Calculated properties

Q: What does r²SCAN+D3(BJ) give for a neutral O vacancy (next to 1 Mg and 3 Sn) in MgCdSn4O6 (Cm) (36-atom cell)?
A: The theoretical largest energy gap near the Fermi level is 0.898 eV and the theoretical gap between the highest occupied and lowest unoccupied levels is 0.898 eV.

Task: estimate the PBE0 result for neutral V_La in LaTaN₂O (Pbcm) (40-atom cell).
Answer: theoretical largest energy gap near the Fermi level 1.219 eV, total magnetic moment per cell 3 μ_B and largest local spin magnetic moment μ_spin 0.451 μ_B
In the lab, undoped LaTaN2O (monoclinic perovskite, C2/m) shows a band gap of 1.95 eV (powder, UV-vis diffuse reflectance).

Task: estimate the HSE06 result for As_Se (site 2 of 3) in Pb₇S₄Se₃ (P1) (1 in 6).
Answer: theoretical largest energy gap near the Fermi level 0.217 eV and theoretical gap between the highest occupied and lowest unoccupied levels 0.000 eV

Task: estimate the HSE06 result for Mn_Cu in Cu₃TaS₃Te (R3m) (1 in 12).
Answer: theoretical largest energy gap near the Fermi level 1.111 eV, theoretical gap between the highest occupied and lowest unoccupied levels 1.111 eV, total magnetic moment per cell 4 μ_B and largest local spin magnetic moment μ_spin 3.942 μ_B

Task: estimate the HSE06 result for In₅Al₃P₃As₅ (Pm).
Answer: theoretical largest energy gap near the Fermi level 1.534 eV and theoretical gap between the highest occupied and lowest unoccupied levels 1.534 eV

Task: estimate the LDA result for La substituting for Hf in 1T-HfSe2 (P-3m1) (1 in 9).
Answer: theoretical largest energy gap near the Fermi level 0.518 eV and theoretical gap between the highest occupied and lowest unoccupied levels 0.000 eV
In experiments on HfSe2 (P-3m1), the band gap is 1.13 eV (n-type).

Task: estimate the HSE06 result for neutral Si_Cu in wurtzite-stannite Cu₂MnSiS₄ (32-atom cell).
Answer: theoretical largest energy gap near the Fermi level 1.764 eV, theoretical gap between the highest occupied and lowest unoccupied levels 1.764 eV, total magnetic moment per cell 19 μ_B and largest local spin magnetic moment μ_spin 4.441 μ_B

Q: What does CAM-B3LYP give for Ir_Ge (site 3 of 3) in triclinic CaGe₂O₅ (1 in 8)?
A: The theoretical largest energy gap near the Fermi level is 5.622 eV, the theoretical gap between the highest occupied and lowest unoccupied levels is 5.622 eV, the total magnetic moment per cell is 1 μ_B and the largest local spin magnetic moment μ_spin is 0.464 μ_B.